DFT results

Compound  Space group  Case  experimental value  Theory  Remark  Result
Si2GeSn  P3m1  -  -  GGA-PBE  -  cell volume per atom 24.9 Å^3/atom
Hf2TiC3  P2/m  -  -  PET-OMat-S (machine-learned potential)  -  cell volume per atom 11.8 Å^3/atom
ScGaN2  P3m1  on the lattice of AlGaN2  -  GGA-PBE  -  lowest zone-center optical phonon frequency (negative if imaginary) 116.8 cm^-1; average high-frequency dielectric constant 6.293; direction-averaged n(0) 2.509; Δn (ne − no) -0.024
In5PAs2Sb2  R3m  -  -  GGA-PBE  -  a-axis lattice constant 4.466 angstrom; c-axis lattice parameter 54.82 angstrom; ρ 5.252 g cm⁻³; mean distance to the closest neighbouring atom 2.701 angstrom; distance from indium to the closest atom in its first coordination shell 2.578 angstrom; longest In–neighbour distance in the first coordination sphere 2.869 angstrom
Fe2NCl  P3m1  -  -  PET-OMat-S (machine-learned potential)  -  C44 31.09 GPa; Poisson's ratio (Voigt–Reuss–Hill average) 0.287; polycrystalline P-wave velocity 4.771 km/s; polycrystalline shear wave velocity 2.605 km/s; ΘD (elastic) 364.9 K
W3SnSe3Te5  Pm  -  -  PBE+D3(BJ)  -  cell volume per atom 24.0 Å^3/atom
ZnTe  P63mc  -1% biaxial strain in the (0001) plane  unstrained ZnTe (F-43m): band gap 2.26 eV (298 K)  GGA-PBEsol  -  theoretical energy band gap 1.28 eV
CoAgBr2  R3m  -  -  GGA-PBEsol  -  E_f 0.00 eV/atom
Co3NiGeSi3  R3  +0.75% shear strain between [11-20] and [1-100]  -  GGA-PBE  -  density of states within about 0.2 eV of the Fermi energy 0.399 states/eV per atom
GaVS2Se2  Pm  -  -  PBE+D3(BJ)  -  density of states within about 0.2 eV of the Fermi energy 0.483 states/eV per atom; spin polarisation near the Fermi level 17.33 %
NbCrAlC  P-6m2  +2.4% biaxial strain in the (11-20) plane, other dimensions held  -  GGA-PBEsol  -  density of states within about 0.2 eV of the Fermi energy 0.710 states/eV per atom; total energy per atom referenced to zero strain 18.97 meV per atom; average of the two in-plane principal stresses (tension taken as positive) 9.683 GPa
Pb2TiSnO6  P4mm  +2% biaxial strain in the (001) plane, other dimensions held  -  GGA-PBEsol  -  mean distance to the closest neighbouring atom 2.095 angstrom; distance from oxygen to the closest atom in its first coordination shell 1.822 angstrom; longest O–neighbour distance in the first coordination sphere 2.105 angstrom
cubic barium zirconate  -  -  shear modulus 97.2 GPa (polycrystal, 96% dense, 298 K), Young's modulus 243 GPa, Poisson's ratio 0.31  GGA-PBEsol  -  modulus of rigidity (Hill average) 98.26 GPa; E_VRH 245.6 GPa; Poisson's ratio (Voigt–Reuss–Hill average) 0.249; polycrystalline P-wave velocity 6.849 km/s; polycrystalline shear wave velocity 3.957 km/s
SnO2  -  sheet  -  GGA-PBE  -  electron affinity 6.36 eV
zincblende germanium carbide  F-43m  -  -  PET-OMAD-S+D3(BJ) (machine-learned potential)  without LO-TO splitting  highest-frequency Γ mode without LO–TO splitting 670 cm^-1
GeSi4  Cm  +1% biaxial strain in the (100) plane  -  GGA-PBE  -  longest Ge–neighbour distance in the first coordination sphere 2.449 angstrom; strain along the (100) plane normal -0.480 %
Fe2CoNi  P4/mmm  -2% biaxial strain in the (001) plane  -  GGA-PBEsol  -  cell volume per atom 10.9 Å^3/atom
Mo2CuNiAl8  P4/mmm  -2.4% biaxial strain in the (100) plane  -  GGA-PBEsol  -  density of states within about 0.4 eV of the Fermi energy 0.207 states/eV per atom; total energy per atom referenced to zero strain 13.51 meV per atom; average of the two in-plane principal stresses (tension taken as positive) -5.275 GPa
lead iodide  -  2D sheet  -  r²SCAN  -  harmonic average of the effective mass of holes over crystal directions 1.269 m_e; mean 2D Young's modulus 14.62 N/m
PbAl2HfO6  Imm2  -  -  GGA-PBE  -  ρ 8.209 g cm⁻³; mean distance to the closest neighbouring atom 1.980 angstrom; a-axis lattice constant 5.449 angstrom; b 7.524 angstrom; c-axis lattice parameter 5.286 angstrom; mean bond length between the Pb site and its 12 nearest neighbours 2.720 angstrom
NaInO2  R-3m  +2.4% biaxial strain in the (0001) plane, other dimensions held  -  GGA-PBE  -  mean distance to the closest neighbouring atom 2.328 angstrom; distance from oxygen to the closest atom in its first coordination shell 2.264 angstrom; longest O–neighbour distance in the first coordination sphere 2.521 angstrom
TaNiAl2  Fm-3m  -  -  r²SCAN  -  lowest zone-center optical phonon frequency (negative if imaginary) 126.0 cm^-1
MgEu  Pm-3m  -3% uniaxial strain along [001], other dimensions held  -  r²SCAN  -  magnetic moment per atom 3.63 Bohr magnetons per atom
Au4SSe  Amm2  -  -  GGA-PBE  -  ρ 9.716 g cm⁻³; b 4.653 angstrom; d_avg (Au site to first-shell neighbours) 2.770 angstrom